In experiments on unstrained NiF2 (rutile, P42/mnm), the ordered moment is 2 μB (for Ni). We ran LAK on rutile-type NiF₂ (+2.4% biaxial strain in the (001) plane) and found that its largest spin moment on one atom is 1.759 μB.

We ran GGA-PBEsol on tetragonal NiFeB₂ [I4̄m2, #119] and found that its density of states within about 0.4 eV of the Fermi level is 0.555 states/eV per atom, its spin polarisation near the Fermi level is -40.28 % and its largest spin moment on one atom is 0.968 μB.

When trigonal W₃TaCN₃ [P3m1, #156] is calculated with r²SCAN, the density of states within about 0.2 eV of the Fermi level is 0.364 states/eV per atom.

We ran PBE+U on orthorhombic SnIrGd [Pnma, #62] and found that its volume is 22.0 Å³/atom.

We ran HSE on double perovskite TiLa₂MgO₆ and found that its calculated smallest direct gap is 4.876 eV.

We ran GGA-PBEsol on orthorhombic Zr₂HfBa₃O₉ [Cmmm, #65] and found that its density is 6.998 g/cm³, its mean distance to the nearest neighbour is 2.252 Å, its lattice constant a is 5.898 Å, its lattice constant b is 17.69 Å, its lattice constant c is 4.170 Å and its mean distance from the Zr site to its 5 nearest neighbours is 2.089 Å.

We ran r²SCAN on tetragonal InBAs₂ [P4̄m2, #115] and found that its elastic constant C44 is 58.26 GPa, its Poisson's ratio (Hill average) is 0.254, its Vickers hardness (empirical estimate) is 7.395 GPa, its longitudinal speed of sound in a polycrystal is 5.141 km/s, its transverse speed of sound in a polycrystal is 2.951 km/s and its elastic Debye temperature is 357.5 K.

When trigonal Cu₂Pt₃Co [P3m1, #156] (-3% biaxial strain in the (11-20) plane) is calculated with GGA-PBEsol, the lattice constant a is 2.641 Å, the lattice constant c is 12.46 Å, the density is 16.54 g/cm³, the mean distance to the nearest neighbour is 2.503 Å, the shortest distance from Co to its first shell of neighbours is 2.421 Å and the longest distance from Co to its first shell of neighbours is 2.760 Å.

When tetragonal ZnPbSSe [P4/mmm, #123] (at 6 GPa) is calculated with r²SCAN, the lattice constant a is 3.889 Å, the lattice constant c is 5.639 Å, the density is 7.470 g/cm³, the mean distance to the nearest neighbour is 2.750 Å, the shortest distance from Zn to its first shell of neighbours is 2.750 Å and the longest distance from Zn to its first shell of neighbours is 2.819 Å.

We ran LDA on orthorhombic ordered Mo₀.₇₅W₀.₂₅S₂ [Imm2, #44] (+1.5% uniaxial strain along [100]) (remark: doubtful) and found that its mean electron mass is 0.57 m_e.

When monoclinic NbInO₂Te₂ [P2₁, #4] (-2% uniaxial strain along [001]) is calculated with HSE06@PBE, the calculated smallest direct gap is 1.164 eV.

When NaBiTi2O6 [P4mm] is calculated with GGA-PBEsol (remark: without LO-TO splitting), the top optical phonon is 790 cm-1.

In the lab, TiSi2 (Fddd) shows a = 4.8, b = 8.27, c = 8.55 Å (quoted from Rosenkranz and Frommeyer, on the paper's own axes). In the lab, unstrained TiSi2 (orthorhombic, Fddd) shows a density of 3.9 g/cm³. We ran GGA-PBE on C54 TiSi2 [Fddd] (-2% uniaxial strain along [001]) and found that its lattice constant a is 4.831 Å, its lattice constant b is 8.276 Å, its lattice constant c is 8.386 Å, its density is 4.122 g/cm³, its mean distance to the nearest neighbour is 2.510 Å and its shortest distance from Si to its first shell of neighbours is 2.503 Å.

We ran LAK on rhombohedral SnHfSe₄ [R3̄m, #166] (at 6 GPa) and found that its density of states within about 0.2 eV of the Fermi level is 0.536 states/eV per atom.

When 14H-SiC [P3m1, #156] (-0.75% biaxial strain in the (10-10) plane) is calculated with GGA-PBE, the energy relative to the unstrained cell is 2.032 meV/atom and the mean in-plane stress, positive in tension is -4.111 GPa.

When tetragonal SnHf₂SiO₈ [I4̄m2, #119] (+1% biaxial strain in the (100) plane) is calculated with SevenNet-l3i5 (machine-learned potential), the energy relative to the unstrained cell is 3.177 meV/atom and the mean in-plane stress, positive in tension is 4.054 GPa.

In experiments on GaAs (zincblende, F-43m), the band gap is 1.42 eV (300 K, spectroscopic ellipsometry). When 2H-GaAs is calculated with HSE06@PBE, the calculated band gap is 1.12 eV.

We ran PET-OMat-S (machine-learned potential) on tetragonal AlTlTiAs₂ [P4̄m2, #115] and found that its energy of formation is -0.24 eV/atom.

When orthorhombic GeZrO₃ [Amm2, #38] (on the lattice of GeSnO3) is calculated with GGA-PBE, the lowest optical phonon at the zone centre (negative if imaginary) is -229.2 cm⁻¹.

We ran GGA-PBE on ZnHfF6 [Fm-3m] (-2.4% biaxial strain in the (110) plane) and found that its energy relative to the unstrained cell is 8.096 meV/atom and its mean in-plane stress, positive in tension is -3.210 GPa.

In experiments on HgTe (zincblende, F-43m), the band gap is 0.0 eV (298 K, zero-gap, direct). When cinnabar HgTe [P3₁21, #152] is calculated with HSE06@PBE, the calculated band gap is 0.70 eV.

In experiments on YbS (Fm-3m), the optical gap is 0.98 eV (optical spectroscopy). When rock-salt YbS is calculated with LDA, the calculated band gap is 0.00 eV.

We ran PET-OMat-S (machine-learned potential) on Co3PtSi8 [Pmmm] and found that its lowest optical phonon at the zone centre (negative if imaginary) is 85.23 cm⁻¹.

When tetragonal ScSr₂S₃F [I4mm, #107] (at 3 GPa) is calculated with GGA-PBE, the hole mass (harmonic mean over directions) is 0.535 m_e.

We ran HSE06@PBE on trigonal AlInSeTe [P3m1, #156] (+0.8% biaxial strain in the (0001) plane) and found that its calculated smallest direct gap is 1.003 eV.

When orthorhombic Ga₂Cr₃InO₉ [Cmcm, #63] is calculated with PBE+U, the energy of formation is -2.05 eV/atom.

When an ultrathin sheet of SnSSe is calculated with WC+SOC, the ionization energy is 6.22 eV.

In the lab, MnSe2 (P-3m1) shows a saturation moment per atom of 1.3 μB (monolayer, film, approximate, MBE-grown on GaSe-seeded GaAs). When MnSe2 [Pnma] is calculated with GGA-PBE, the net moment is 0.00 μB/atom.

In the lab, unstrained Mg3Sb2 (hexagonal, P-3m1) shows a band gap of 0.82 eV. We ran BLYP+D3(BJ) on α-Mg₃Sb₂ (on the lattice of Mg3Bi2) (remark: doubtful: the gap is so narrow that the bands may be crossed or inverted) and found that its calculated band gap is 0.13 eV.

When MnTe [Cmcm] (+4.5% biaxial strain in the (001) plane) is calculated with GGA-PBEsol, the net moment is 0.00 μB/atom.

We ran LDA on monoclinic ordered W₀.₇₅Mo₀.₂₅O₃ [Cm, #8] (remark: doubtful: it includes the strain energy of another functional's geometry) and found that its energy of formation is -2.43 eV/atom.

When VFeSb [F-43m] is calculated with MS2, the calculated band gap is 0.80 eV.